DFT results

crystal; symmetry; case; theory; remark; result; observed
LuScO2Br2; P4mm; sheet, 1 layer; PBE+D3(BJ); doubtful; ionisation energy 7.28 eV; -
ReMo3S5Se3; Pm, No. 6; -; PBE+D3(BJ); -; "average bond length from Mo to its 6 closest atoms 2.459 angstrom; average bond length from Re to its 6 closest atoms 2.417 angstrom"; -
In3Ga5Al2Sb10; Pm, No. 6; -; r2SCAN; -; volume per atom 30.8 Å³/atom; -
TaGa2Al; I-4m2; -; r2SCAN; -; calculated band gap E_g 0.00 eV; -
Ge2SnSiO8; P1; -; PBE; -; bulk elastic modulus 16 GPa; -
B1 yttrium(III) phosphide; -; -; AM05; -; volume per atom 22.0 Å³/atom; volume 22.57 Å³/atom (diffraction)
Zr4S6TeSe; -; sheet; PBEsol; doubtful: the gap is so narrow that the bands may be inverted; electron band mass 0.40 mₑ; -
Nb4TaC3N2; Amm2, No. 38; -; PBE; -; "volumetric mass density 9.087 g/cm³; average distance from each atom to its closest neighbor 2.243 angstrom; a 2.865 angstrom; lattice parameter b 15.07 angstrom; cell parameter along the c axis 5.220 angstrom; average bond length from N to its 6 closest atoms 2.256 angstrom"; -
VTiCN; R3m; Sn substituting for Ti, 25% Sn; AM05; -; density of states within about 0.4 eV of the Fermi energy 0.486 states/eV per atom; -
Al3As2Sb; Imm2; (100) surface, 8.3 Å film; LDA; doubtful: the k-points may have missed a band edge, or a crossing of bands; electron affinity 4.40 eV; -
zincblende boron monophosphide; -; (110) slab, 20.8 Å film; r2SCAN; -; ionisation energy 5.67 eV; -
AlN (aluminium nitride); -; (11-20) slab, 7.8 Å film; MACE-MPA-0 (machine-learned potential); -; surface formation energy 2.13 J m-2; -
HfTiSi2; P21/m, No. 11; (110) slab, 9.0 Å film; PBE; -; density of states within about 0.2 eV of the Fermi energy 0.731 states/eV per atom; -
SiGeO4; C2221, No. 20; -; SevenNet-0 (machine-learned potential); -; ΔH_f -2.24 eV atom⁻¹; -
WMo; Imma, No. 74; (001) slab, 13.5 Å film; PBE; -; "average distance from each atom to its closest neighbor 2.692 angstrom; height difference between the highest and lowest nuclei in the film 11.10 angstrom; shortest interatomic contact 2.648 angstrom"; -
H2P2ZrO6; P-3m1, No. 164; isolated sheet, 1 layer; HSE06@PBE; -; calculated minimum direct band gap 6.421 eV; -
ullmannite-type PdSbS; P213, No. 198; (001) slab, 12.5 Å film; r2SCAN+rVV10; doubtful: it includes the strain energy of another functional's geometry; surface formation energy 0.70 J m-2; -
Ta2O5 (ditantalum pentoxide); Cmmm, No. 65; (010) slab, 13.1 Å film; r2SCAN; -; electron affinity 4.49 eV; Ta2O5 (phase not stated): electron affinity 3.3 eV
NbVN2; P3m1, No. 156; (11-20) slab, 6.1 Å film; PBE; doubtful: it includes the strain energy of another functional's geometry; surface formation energy 1.47 J m-2; -
InAlN2; P3m1, No. 156; (11-20) slab, 6.6 Å film; PBEsol; -; ionisation energy 5.52 eV; -
ZrO2 (zirconium(IV) oxide); Pca21, No. 29; -; LDA; -; "calculated largest gap near E_F 3.696 eV; calculated E_LUMO − E_HOMO 3.696 eV"; ZrO2 (phase not stated): band gap 5.8 eV
CuAu-type InGaAs2; -; neutral In vacancy (V(In)), 32-atom cell, from the pure elements; r2SCAN; -; E_form 3.62 eV; -
CoFe; R-3m, No. 166; Rh on the Fe site (Rh(Fe)), 1 in 16; revPBE; -; "density of states within about 0.4 eV of the Fermi energy 1.209 states/eV per atom; spin polarisation near the Fermi level -41.35 %; maximum site-projected spin moment 2.456 μ_B"; -
GeSb2Se4; R3m, No. 160; -; LDA; doubtful: the gap is so narrow that the bands may be inverted; hole effective mass m_h* harmonically averaged over directions 0.183 mₑ; -